First-principles data

Zr2SnC MAX phase [P63/mmc] by MS2 (remark: doubtful: it includes the strain energy of another functional's geometry) -> ΔE_f -0.91 eV/atom
YVS4 [I41/a] by DFT-HSE06 -> ΔE_f -1.26 eV/atom
Mg2AgAl [P6_3/mmc] by PET-OMat-S (machine-learned potential) -> ΔE_f -0.09 eV/atom
RbKCaSnO4 [P2/m] by optB88-vdW -> ΔE_f -2.22 eV/atom
zinc telluride [P6_3mc] by DFT-HSE06 (remark: doubtful: it includes the strain energy of another functional's geometry) -> ΔE_f -0.62 eV/atom [experimental value: ZnTe (F-43m): formation enthalpy = -119.2 kJ/mol (experimental value from handbooks)]
ordered Cd0.4Hg0.4Zn0.2Se [Imm2] by MS-PBEl -> ΔE_f -0.43 eV/atom
TiMo2Cr [P4/mmm] by DFT-HSE06 -> ΔE_f 0.25 eV/atom
Ag3ScIn2Te6 [C2] by DFT-PBEsol -> ΔE_f -0.33 eV/atom